Calculated properties

We ran r2SCAN on the (2 1 1) face of La$_{3}$Au$_{3}$Bi$_{4}$ (I-43d) (remark: may be polar) and found that its specific surface energy is 0.8 J/m^2.
We ran PBE0 on MgTe$_{2}$O$_{5}$ (Pbcn) and found that its ε$_{inf}$ is 3.85, its frequency of the lowest Γ-point optical mode is 42 cm-1 and its highest zone-centre vibrational frequency including the LO shift is 834 cm-1.
When Rb4HfO4 (P21/c) is calculated with r2SCAN, the lattice thermal conductivity along the a axis at 300 K from the Boltzmann transport equation with r2SCAN is 0.71 W/(m K), the r2SCAN lattice thermal conductivity κ$_{L}$ in the b direction at 300 K from the phonon Boltzmann equation is 0.72 W/(m K), the c-axis lattice thermal conductivity at 300 K from the Boltzmann transport equation with r2SCAN is 0.83 W/(m K), the Λ$_{50}$ at 300 K (phonon BTE, r2SCAN) is 9.9 nm, the lattice contribution to the thermal conductivity at 300 K (directional average, single isotope per element, r2SCAN + BTE) is 0.76 W/(m K) and the 4ph scattering rate Γ$_{4ph}$ normalised by the total rate for heat-carrying modes at 300 K (BTE with r2SCAN force constants) is 13.6 %.
When Sc$_{2}$AgHg (Fm-3m) is calculated with r2SCAN, the ρ is 8.02 g cm⁻³, the E$_{hull}$ (compound itself excluded from the hull) is 3 meV atom⁻¹, the E$_{coh}$ is 3.24 eV/atom and the electronic DOS g(E$_{F}$) is 0.72 per eV per atom.
We ran r2SCAN on hexagonal Y$_{2}$O$_{3}$ (P-3m1) and found that its ρ is 5.54 g cm⁻³, its E$_{hull}$ (compound itself excluded from the hull) is 55 meV atom⁻¹ and its E$_{coh}$ is 7.17 eV/atom. As measured, Y2O3 (Ia-3) has a cohesive energy of 7.257 eV per atom (heats of formation). As measured, Y2O3 (cubic, Ia-3) has a density of 5.03 g/cm³ (X-ray density).
We ran r2SCAN on TaMn (Pm-3m) and found that its net spin moment is 0.0 μ_B/atom.
We ran r2SCAN on CaLa$_{2}$Bi$_{2}$ (P4/mbm) and found that its bulk modulus B$_{0}$ is 48 GPa.
We ran r²SCAN+U on AuCrO$_{4}$ (P-1) (remark: without scattering by spins) and found that its r2SCAN+U phonon thermal conductivity in the a direction at 300 K from Boltzmann transport theory is 10.02 W/(m K), its lattice contribution to the thermal conductivity along b at 300 K (Peierls–Boltzmann equation, r2SCAN with a Hubbard U correction) is 11.69 W/(m K), its phonon thermal conductivity in the c direction at 300 K from the BTE with r2SCAN+U force constants is 10.23 W/(m K), its lattice thermal conductivity along the most conductive direction at 300 K (BTE, r2SCAN+U) is 15.09 W/(m K) and its directionally averaged isotopically pure lattice thermal conductivity κ$_{lat}$ at 300 K from the Boltzmann transport equation with r²SCAN+U is 11.39 W/(m K).
When ScMgGa2 (P4/mmm) is calculated with r2SCAN, the V/N is 18 Å3/atom.
We ran r2SCAN on La4O4SeS2 (Amm2) and found that its ρ is 5.60 g cm⁻³, its E$_{hull}$ (compound itself excluded from the hull) is 2 meV atom⁻¹ and its E$_{coh}$ is 6.37 eV/atom.
When Cu$_{2}$HgO$_{4}$ (I4$_{1}$/a) is calculated with r²SCAN+U, the modulus of elasticity in shear is 43 GPa and the Young's modulus (Y) is 118 GPa.
When V$_{12}$CrSi$_{3}$ (Pmmm) is calculated with r2SCAN, the ρ is 6.05 g cm⁻³, the E$_{hull}$ (compound itself excluded from the hull) is 15 meV atom⁻¹, the E$_{coh}$ is 4.95 eV/atom and the electronic DOS g(E$_{F}$) is 0.97 per eV per atom.
We ran HSE06 on RaSr$_{2}$O$_{3}$ (P-3m1) and found that its calculated smallest valence-to-conduction band separation at the same k-point is 4.00 eV.
We ran HSE06 on CuZn$_{2}$GaS$_{4}$ (I-42m) and found that its HSE06 lattice thermal conductivity in the a direction at 300 K from the phonon BTE is 14.40 W/(m K), its b-axis lattice thermal conductivity at 300 K (HSE06, phonon BTE) is 14.40 W/(m K), its HSE06 κ$_{ph}$(300 K) along the crystallographic c axis from the Peierls–Boltzmann equation is 15.52 W/(m K), its phonon mean-free-path at a normalised accumulated thermal conductivity of 0.5 at 300 K (Peierls–Boltzmann equation, HSE06) is 293.3 nm, its κ$_{L}$,avg (300 K, isotopically pure, BTE, HSE06) is 14.98 W/(m K) and its fractional four-phonon scattering rate Γ$_{4}$/Γ$_{tot}$ of heat-carrying phonons at 300 K from the HSE06 Boltzmann transport equation (BTE) is 14.5 %.
When calcite-type AlBO3 (R-3c) is calculated with HSE06, the net spin moment is 0.0 μ_B/atom.
We ran r²SCAN+rVV10 with independent particles and HSE06's gap, where absorption reaches 1 per μm on ordered Ge$_{0.5}$Si$_{0.5}$S$_{2}$ (I-4) (remark: by direct transitions alone, 0.44 eV above the indirect gap) and found that its photon energy at which the absorption coefficient reaches 1 μm⁻¹ is 3.92 eV.
We ran G₀W₀@r²SCAN, with spin-orbit coupling where it matters, averaged at 300 K, over all directions on calcite LuBO3 (R-3c) and found that its avg. m$_{h}$* at the G0W0 level is 1.73 m0.
We ran HSE06 on chalcopyrite AgAlSe$_{2}$ and found that its calculated smallest valence-to-conduction band separation at the same k-point is 2.34 eV. Measurements on it find a band gap of 2.7 eV (powder, diffuse reflectance).
We ran r2SCAN on Li$_{4}$Ca$_{3}$Ge$_{2}$N$_{6}$ (C2/m) and found that its bulk modulus B$_{0}$ is 97 GPa.
We ran r2SCAN on Zr$_{4}$Al$_{2}$S (C2/m) and found that its minimum over directions of the phonon-limited resistivity ρ at 300 K (r2SCAN, with SOC correction if any) is 27.97 uOhm cm.
When Na$_{2}$ZrSe$_{3}$ (C2/m) is calculated with Boltzmann equation in the hybrid HSE06, the HSE06 BTE fraction of phonon thermal conductivity arising from intermode tunneling at 300 K is 18.05 %, the anisotropy factor κ$_{lat}$(max)/κ$_{lat}$(min) at T = 300 K from the BTE with the HSE06 hybrid functional is 1.81, the lattice thermal conductivity along the least conductive direction at 300 K (BTE, HSE06) is 0.88 W/(m K), the mean ratio of phonon linewidth to phonon frequency at 300 K from the Boltzmann equation with HSE06 force constants is 4.51 % and the HSE06 lattice thermal conductivity κ$_{lat}$ at 300 K, averaged over x, y and z is 1.26 W/(m K).
When Sc$_{6}$WO$_{12}$ (R-3) is calculated with evGW0 from r²SCAN, the minimum direct band gap (evGW0) is 5.42 eV.
When Sc2MoO6 (P321) (temperature: 900, bands: hse06, carriers: electrons, doping: 19) is calculated with r²SCAN's bands fitted to HSE06's (with spin-orbit coupling), the HSE06+SOC band gap of the bands used is 3.65 eV.
When TaPt (P4/mmm) is calculated with r2SCAN, the net spin moment is 0.0 μ_B/atom.
We ran r2SCAN on Ca$_{2}$Ni$_{3}$Si$_{5}$ (Ibam) and found that its ρ is 4.35 g cm⁻³, its E$_{hull}$ (compound itself excluded from the hull) is -1 meV atom⁻¹, its E$_{coh}$ is 4.74 eV/atom and its electronic DOS g(E$_{F}$) is 0.33 per eV per atom.
We ran HSE06, intrinsic part, bands filled at 300 K on Y$_{6}$Ir$_{5}$ (C2/m) and found that its spin Hall conductivity (HSE06) is 344 ħ/e S/cm and its σ$_{SH}$ (HSE06, spin ∥ spin current) is 132 ħ/e S/cm.
When the (11-24) surface of GdZrB4 (P6/mmm) is calculated with r2SCAN, the specific surface energy is 2.5 J/m^2.
When orthorhombic GdScO$_{3}$ is calculated with r²SCAN+rVV10, the formation energy per atom is -3.9 eV/atom.
We ran r2SCAN on the (1 0 2) face of ZnBeSe$_{2}$ (I-42d) and found that its specific surface energy is 0.5 J/m^2.
When Sr$_{2}$PO$_{3}$N (Pnma) is calculated with HSE06, the calculated smallest valence-to-conduction band separation at the same k-point is 5.32 eV and the calculated SOC-corrected band gap is 5.32 eV.
We ran r2SCAN on Sc9Al3N2 (P-3m1) and found that its average interband ε$_{2}$ from 800 to 2500 nm is 17.6, its average 700–1350 nm optical absorption per particle volume for a small spherical nanoparticle in water is 4.4 μm² per μm³ and its average 400–700 nm optical absorption per particle volume for a small spherical nanoparticle in water is 18.3 μm² per μm³.
When BaSI (Immm) is calculated with r²SCAN+rVV10, the ρ is 4.25 g cm⁻³, the E$_{hull}$ (compound itself excluded from the hull) is 45 meV atom⁻¹ and the E$_{coh}$ is 4.12 eV/atom.